We ran SCAN on InAlNSb (space group R3m) and found that its D(E) averaged from about 0.2 eV below to about 0.2 eV above E_F is 0.207 states/eV per atom.
When WTiO4 (space group Cmmm) (+1% (010) biaxial strain) is calculated with LDA, the D(E) averaged from about 0.2 eV below to about 0.2 eV above E_F is 0.646 states/eV per atom.
We ran GGA-PBEsol on NbRu2Al (space group Fm-3m) and found that its D(E) averaged from about 0.2 eV below to about 0.2 eV above E_F is 0.081 states/eV per atom.
We ran AM05 on rock-salt NbC (space group Fm-3m) and found that its D(E) averaged from about 0.2 eV below to about 0.2 eV above E_F is 0.368 states/eV per atom and its ⟨v_F⟩ is 8.089 10⁵ m/s.
We ran r²SCAN on WNbS3Te (space group P3m1) (+1.6% (0001) biaxial strain) and found that its D(E) averaged from about 0.2 eV below to about 0.2 eV above E_F is 0.841 states/eV per atom.
We ran LDA on Ni3Sn2Sb2 (space group Cm) (+1% (001) biaxial strain) and found that its D(E) averaged from about 0.2 eV below to about 0.2 eV above E_F is 0.414 states/eV per atom, its strain energy per atom is 1.949 meV per atom and its mean in-plane stress (negative in compression) is 1.792 GPa.
We ran r²SCAN on PtNi3Ge2Si2 (space group Pm) and found that its D(E) averaged from about 0.2 eV below to about 0.2 eV above E_F is 0.287 states/eV per atom.
When Ti2MnFe (space group P4/mmm) (+2.25% biaxial (001) strain at constant perpendicular cell length) is calculated with LDA, the D(E) averaged from about 0.2 eV below to about 0.2 eV above E_F is 0.693 states/eV per atom, the ⟨v_F⟩ is 3.536 10⁵ m/s, the spin polarization near the Fermi level is -38.53 % and the largest single-site spin moment (m_max) is 0.674 μB.
When ordered W0.875Mo0.125 (space group P-4m2) (uniaxially strained by +1.6% along [001], zero transverse strain) is calculated with r²SCAN, the D(E) averaged from about 0.2 eV below to about 0.2 eV above E_F is 0.299 states/eV per atom.
We ran GGA-PBEsol on CoSb2 (space group Pnnm) and found that its D(E) averaged from about 0.2 eV below to about 0.2 eV above E_F is 0.311 states/eV per atom.
When RuW7 (space group Im-3m) (uniaxial [111] strain of +1.6%) is calculated with GGA-PBEsol, the D(E) averaged from about 0.2 eV below to about 0.2 eV above E_F is 0.701 states/eV per atom, the strain energy per atom is 4.385 meV per atom and the uniaxial stress (tension positive) is 5.886 GPa.
When MnB2 (space group P6/mmm) (+6.75% [11-20]/[0001] shear strain) is calculated with SCAN (remark: not the ground state), the D(E) averaged from about 0.2 eV below to about 0.2 eV above E_F is 0.383 states/eV per atom, the ⟨v_F⟩ is 4.258 10⁵ m/s, the spin polarization near the Fermi level is 3.79 % and the largest single-site spin moment (m_max) is 2.195 μB. When unstrained MnB2 (P6/mmm) is measured, the ordered moment is 2.6 μB (for Mn, by neutron diffraction).